Computed values

zincochromite (zinc chromite) | PBE+D3 | isotropic shear modulus: 62.7 GPa | tensile modulus (isotropic): 169 GPa | isotropic Poisson ratio ν: 0.348 | stiffness matrix element C11: 254 GPa | stiffness matrix element C12: 151 GPa | stiffness matrix element C13: 151 GPa
K2Mg(CO3)2 (potassium magnesium carbonate) (space group R-3m, rhombohedral) | r²SCAN | isotropic shear modulus: 27.7 GPa | tensile modulus (isotropic): 72.6 GPa | isotropic Poisson ratio ν: 0.311 | stiffness matrix element C11: 179 GPa | stiffness matrix element C12: 55.3 GPa | stiffness matrix element C13: 31.6 GPa
Ti5Si3 (pentatitanium trisilicide) (space group P63/mcm, hexagonal) | r2SCANh | isotropic shear modulus: 109 GPa | tensile modulus (isotropic): 266 GPa | isotropic Poisson ratio ν: 0.214 | stiffness matrix element C11: 316 GPa | stiffness matrix element C12: 122 GPa | stiffness matrix element C13: 54.8 GPa [experiment: shear modulus 96 GPa (single crystal, Hill average of elastic constants measured by resonance), Young's modulus 235 GPa (polycrystal, nanoindentation at 50 mN), Poisson's ratio 0.22 (hexagonal D88 (Mn5Si3 type), single crystal, derived from measured single-crystal elastic constants), C11 285 GPa (hexagonal Ti5Si3, 298 K), C12 106 GPa (single crystal, rectangular parallelepiped resonance), C13 53 GPa]
orthorhombic calcium metagermanate perovskite | PBE | isotropic shear modulus: 99.1 GPa | tensile modulus (isotropic): 248 GPa | isotropic Poisson ratio ν: 0.250 | stiffness matrix element C11: 284 GPa | stiffness matrix element C12: 104 GPa | stiffness matrix element C13: 95.8 GPa [experiment: shear modulus 109 GPa (perovskite, isotropic aggregate value)]
zirconium tin carbide MAX phase | BEEF-vdW | isotropic shear modulus: 81.7 GPa | tensile modulus (isotropic): 202 GPa | isotropic Poisson ratio ν: 0.238 | stiffness matrix element C11: 225 GPa | stiffness matrix element C12: 63.4 GPa | stiffness matrix element C13: 87.9 GPa [experiment: Young's modulus 178 GPa (211 MAX phase)]
cubic diamond (carbon) | HSE06+D3 | isotropic shear modulus: 573 GPa | tensile modulus (isotropic): 1228 GPa | isotropic Poisson ratio ν: 0.0718 | stiffness matrix element C11: 1152 GPa | stiffness matrix element C12: 141 GPa | stiffness matrix element C13: 141 GPa [experiment: shear modulus 534 GPa (diamond, natural diamond), Young's modulus 1141 GPa (diamond, natural diamond), Poisson's ratio 0.07 (diamond, 298 K), C11 1076 GPa (diamond, single crystal, 298 K, adiabatic), C12 125 GPa (cubic, single crystal)]
NaSi3BO8 (space group P-1, triclinic) | BLYP | isotropic shear modulus: 46.5 GPa | tensile modulus (isotropic): 113 GPa | isotropic Poisson ratio ν: 0.220 | stiffness matrix element C11: 209 GPa | stiffness matrix element C12: 13.3 GPa | stiffness matrix element C13: 43.0 GPa
RbTi2(PO4)3 (space group R-3c) | r²SCAN | isotropic shear modulus: 62.2 GPa | tensile modulus (isotropic): 160 GPa | isotropic Poisson ratio ν: 0.290 | stiffness matrix element C11: 178 GPa | stiffness matrix element C12: 72.7 GPa | stiffness matrix element C13: 109 GPa
monoclinic CaSi2O5 | revPBE+D3 | isotropic shear modulus: 63.3 GPa | tensile modulus (isotropic): 169 GPa | isotropic Poisson ratio ν: 0.332 | stiffness matrix element C11: 259 GPa | stiffness matrix element C12: 83.5 GPa | stiffness matrix element C13: 87.4 GPa
Na3Li(SO4)2·6H2O (space group R3c) | PBE+D3 | isotropic shear modulus: 16.2 GPa | tensile modulus (isotropic): 41.9 GPa | isotropic Poisson ratio ν: 0.291 | stiffness matrix element C11: 57.0 GPa | stiffness matrix element C12: 23.1 GPa | stiffness matrix element C13: 20.9 GPa
chalcopyrite cadmium germanium arsenide | OFR2 | isotropic shear modulus: 30.0 GPa | tensile modulus (isotropic): 77.6 GPa | isotropic Poisson ratio ν: 0.296 | stiffness matrix element C11: 93.2 GPa | stiffness matrix element C12: 49.7 GPa | stiffness matrix element C13: 50.8 GPa [experiment: shear modulus 28 GPa, Young's modulus 76 GPa, Poisson's ratio 0.32, C11 98 GPa (single crystal), C12 60.5 GPa (single crystal), C13 59.7 GPa (chalcopyrite, single crystal, 290 K, ultrasonic wave velocity)]
wurtzite ZnS (space group P63mc) | optB86b-vdW | isotropic shear modulus: 32.2 GPa | tensile modulus (isotropic): 84.3 GPa | isotropic Poisson ratio ν: 0.310 | stiffness matrix element C11: 120 GPa | stiffness matrix element C12: 56.6 GPa | stiffness matrix element C13: 42.6 GPa [experiment: shear modulus 33.3 GPa (single crystal), Young's modulus 87.3 GPa (single crystal), Poisson's ratio 0.31 (single crystal), C11 131.2 GPa, C12 59 GPa (single crystal, ultrasonic), C13 50.9 GPa]
calcite (calcium carbonate) | SCAN | isotropic shear modulus: 32.1 GPa | tensile modulus (isotropic): 85.5 GPa | isotropic Poisson ratio ν: 0.332 | stiffness matrix element C11: 160 GPa | stiffness matrix element C12: 72.2 GPa | stiffness matrix element C13: 62.2 GPa [experiment: shear modulus 32 GPa (295 K, Voigt-Reuss-Hill average of measured elastic constants), Young's modulus 88.3 GPa (polycrystal, 298 K, pressed powder compact, extrapolated to zero porosity, four-point beam flexure), Poisson's ratio 0.31 (calcite, isotropic average), C11 149.4 GPa (calcite), C12 57.1 GPa (calcite, single crystal, 298 K), C13 51.1 GPa (calcite)]
rutile NiF2 (space group P42/mnm) | r2SCANh | isotropic shear modulus: 45.0 GPa | tensile modulus (isotropic): 121 GPa | isotropic Poisson ratio ν: 0.344 | stiffness matrix element C11: 151 GPa | stiffness matrix element C12: 121 GPa | stiffness matrix element C13: 99.1 GPa [experiment: shear modulus 45.9 GPa (rutile, 300 K, Hill average from single-crystal elastic constants, ultrasonic pulse), Poisson's ratio 0.331 (rutile, 300 K, Hill average from single-crystal elastic constants, ultrasonic pulse), C11 145 GPa (300 K, ultrasonic pulse superposition), C12 110.4 GPa (300 K, ultrasonic pulse superposition), C13 90.9 GPa (300 K, ultrasonic pulse superposition)]
BaMgF4 (barium magnesium fluoride) (space group Cmc21, orthorhombic) | PBE+D3 | isotropic shear modulus: 30.1 GPa | tensile modulus (isotropic): 77.2 GPa | isotropic Poisson ratio ν: 0.281 | stiffness matrix element C11: 132 GPa | stiffness matrix element C12: 35.0 GPa | stiffness matrix element C13: 63.6 GPa [experiment: shear modulus 33.18 GPa (orthorhombic, 293 K, Hill average of measured single-crystal constants, ultrasonic pulse), Poisson's ratio 0.269 (orthorhombic, 293 K, Hill average of single-crystal constants, ultrasonic pulse)]
rock-salt ytterbium telluride | AM05 | isotropic shear modulus: 30.3 GPa | tensile modulus (isotropic): 73.6 GPa | isotropic Poisson ratio ν: 0.212 | stiffness matrix element C11: 116 GPa | stiffness matrix element C12: 5.8 GPa | stiffness matrix element C13: 5.8 GPa
B1 lithium hydride | rVV10 | isotropic shear modulus: 42.3 GPa | tensile modulus (isotropic): 91.6 GPa | isotropic Poisson ratio ν: 0.0822 | stiffness matrix element C11: 79.5 GPa | stiffness matrix element C12: 15.0 GPa | stiffness matrix element C13: 15.0 GPa [experiment: shear modulus 36.5 GPa (polycrystal, 298 K, 7Li isotope, Voigt average of single-crystal constants, ultrasound), Young's modulus 78.1 GPa (polycrystal, 298 K, 6Li isotope, ultrasound), Poisson's ratio 0.08 (polycrystal, 298 K, 7Li isotope, ultrasound), C11 67.5 GPa (NaCl type, single crystal, 298 K, 7Li isotope, ultrasonic), C12 15.4 GPa (single crystal, 298 K, 7Li isotope, adiabatic)]
neighborite (sodium magnesium fluoride) | rVV10 | isotropic shear modulus: 42.7 GPa | tensile modulus (isotropic): 108 GPa | isotropic Poisson ratio ν: 0.258 | stiffness matrix element C11: 139 GPa | stiffness matrix element C12: 43.6 GPa | stiffness matrix element C13: 53.2 GPa [experiment: shear modulus 46.7 GPa (single crystal, Brillouin spectroscopy)]
WB4 (tungsten tetraboride) (space group P63/mmc, hexagonal) | PBE | isotropic shear modulus: 212 GPa | tensile modulus (isotropic): 512 GPa | isotropic Poisson ratio ν: 0.211 | stiffness matrix element C11: 554 GPa | stiffness matrix element C12: 121 GPa | stiffness matrix element C13: 103 GPa
alpha-zirconium (space group P63/mmc, hexagonal) | LDA | isotropic shear modulus: 28.8 GPa | tensile modulus (isotropic): 79.0 GPa | isotropic Poisson ratio ν: 0.373 | stiffness matrix element C11: 148 GPa | stiffness matrix element C12: 71.1 GPa | stiffness matrix element C13: 80.9 GPa [experiment: shear modulus 36 GPa (hcp, polycrystal, commercially pure grade 702, may contain Hf), Young's modulus 90 GPa, Poisson's ratio 0.35 (α), C11 144 GPa (experimental value quoted from Landolt-Börnstein), C12 72.8 GPa (single crystal, ultrasonic), C13 67 GPa (experimental value quoted from Landolt-Börnstein)]
YbP (space group Fm-3m) | OFR2 | isotropic shear modulus: 44.8 GPa | tensile modulus (isotropic): 113 GPa | isotropic Poisson ratio ν: 0.263 | stiffness matrix element C11: 192 GPa | stiffness matrix element C12: 23.3 GPa | stiffness matrix element C13: 23.3 GPa [experiment: C11 270.3 GPa (NaCl structure, single crystal, Brillouin scattering), C12 150.4 GPa (NaCl structure, single crystal, Brillouin scattering)]
PbFeO(BO3) (space group Pnma) | MS2 | isotropic shear modulus: 47.2 GPa | tensile modulus (isotropic): 119 GPa | isotropic Poisson ratio ν: 0.266 | stiffness matrix element C11: 84.9 GPa | stiffness matrix element C12: 39.1 GPa | stiffness matrix element C13: 88.4 GPa
magnesium metasilicate ilmenite | vdW-DF3-opt2 | isotropic shear modulus: 125 GPa | tensile modulus (isotropic): 310 GPa | isotropic Poisson ratio ν: 0.240 | stiffness matrix element C11: 433 GPa | stiffness matrix element C12: 143 GPa | stiffness matrix element C13: 77.4 GPa [experiment: shear modulus 132 GPa (ilmenite structure, 298 K, isotropic average), Poisson's ratio 0.24 (akimotoite), C11 457 GPa (single crystal, Brillouin spectroscopy at room conditions), C12 168 GPa (ilmenite structure, 298 K), C13 70 GPa (ilmenite, single crystal); MgSiO3 (phase not stated): Young's modulus 90 GPa (ceramic)]
half-Heusler zirconium nickel tin (space group F-43m, cubic) | PBE0 | isotropic shear modulus: 84.0 GPa | tensile modulus (isotropic): 209 GPa | isotropic Poisson ratio ν: 0.243 | stiffness matrix element C11: 262 GPa | stiffness matrix element C12: 72.2 GPa | stiffness matrix element C13: 72.2 GPa [experiment: shear modulus 75.1 GPa (half-Heusler, isotropic polycrystal, printed as c44, RUS), Young's modulus 241.1 GPa (half-Heusler, polycrystal, hot-pressed, nanoindentation), Poisson's ratio 0.262 (half-Heusler, polycrystal, RUS)]
scandium aluminate perovskite | r2SCAN+rVV10 | isotropic shear modulus: 134 GPa | tensile modulus (isotropic): 338 GPa | isotropic Poisson ratio ν: 0.258 | stiffness matrix element C11: 466 GPa | stiffness matrix element C12: 162 GPa | stiffness matrix element C13: 144 GPa [experiment: shear modulus 140 GPa (perovskite, isotropic aggregate value)]
Ba4Ru3O10 (space group Cmce) | revPBE | isotropic shear modulus: 35.7 GPa | tensile modulus (isotropic): 94.5 GPa | isotropic Poisson ratio ν: 0.321 | stiffness matrix element C11: 149 GPa | stiffness matrix element C12: 67.7 GPa | stiffness matrix element C13: 54.1 GPa
cubic yttria (space group Ia-3, cubic) | PBEsol | isotropic shear modulus: 64.5 GPa | tensile modulus (isotropic): 169 GPa | isotropic Poisson ratio ν: 0.310 | stiffness matrix element C11: 220 GPa | stiffness matrix element C12: 113 GPa | stiffness matrix element C13: 113 GPa [experiment: shear modulus 66.3 GPa (single crystal, 295 K, Brillouin spectroscopy), Young's modulus 171.91 GPa (ceramic, dynamic elastic sphere resonance), Poisson's ratio 0.31 (ceramic), C11 233 GPa (cubic, single crystal, 298 K), C12 112.4 GPa (single crystal, 295 K, Brillouin spectroscopy)]
chalcopyrite AgGaS2 (space group I-42d) | PBE+D3 | isotropic shear modulus: 18.8 GPa | tensile modulus (isotropic): 51.5 GPa | isotropic Poisson ratio ν: 0.373 | stiffness matrix element C11: 88.1 GPa | stiffness matrix element C12: 61.0 GPa | stiffness matrix element C13: 59.3 GPa [experiment: shear modulus 19 GPa, Young's modulus 52 GPa, Poisson's ratio 0.37, C11 86.5 GPa (chalcopyrite), C12 58.4 GPa (chalcopyrite, Brillouin scattering), C13 59.2 GPa (tetragonal, single crystal, 298 K)]
zinc-blende ZnSe (space group F-43m) | vdW-DF3-opt2 | isotropic shear modulus: 27.3 GPa | tensile modulus (isotropic): 71.3 GPa | isotropic Poisson ratio ν: 0.304 | stiffness matrix element C11: 82.9 GPa | stiffness matrix element C12: 49.4 GPa | stiffness matrix element C13: 49.4 GPa [experiment: shear modulus 29.1 GPa, Young's modulus 70.97 GPa, Poisson's ratio 0.28 (polycrystal, CVD), C11 80.96 GPa (single crystal), C12 48.81 GPa (cubic, single crystal, 298 K)]
cubic Laves phase lanthanum dialuminide | r2SCAN0 | isotropic shear modulus: 49.5 GPa | tensile modulus (isotropic): 121 GPa | isotropic Poisson ratio ν: 0.220 | stiffness matrix element C11: 156 GPa | stiffness matrix element C12: 29.9 GPa | stiffness matrix element C13: 29.9 GPa [experiment: C11 144 GPa]
stibnite (antimony sulfide) | PBEsol | isotropic shear modulus: 17.7 GPa | tensile modulus (isotropic): 44.4 GPa | isotropic Poisson ratio ν: 0.254 | stiffness matrix element C11: 32.1 GPa | stiffness matrix element C12: 17.1 GPa | stiffness matrix element C13: 13.8 GPa
alpha-strontium phosphate | PBE+D3 | isotropic shear modulus: 45.6 GPa | tensile modulus (isotropic): 117 GPa | isotropic Poisson ratio ν: 0.285 | stiffness matrix element C11: 149 GPa | stiffness matrix element C12: 62.2 GPa | stiffness matrix element C13: 51.9 GPa